{"formula": "Cu2GeSb2S6", "sg": "Cmc2_1, orthorhombic", "case": "no spin", "xc": "optB86b-vdW", "formation energy [eV/atom]": -0.24}
{"formula": "Cu2NiWS5", "sg": "P-3m1, trigonal", "xc": "r²SCAN+rVV10", "remark": "the magnetic order is undecided", "net magnetic moment [μB/atom]": 0.06}
{"formula": "c-boron nitride", "xc": "PBEsol", "volume [Å³/atom]": 5.9, "lab value": "volume 5.91 Å³/atom (diffraction)"}
{"formula": "hexagonal CsNiF3", "sg": "P63/mmc", "xc": "r2SCAN", "formation energy [eV/atom]": -2.59}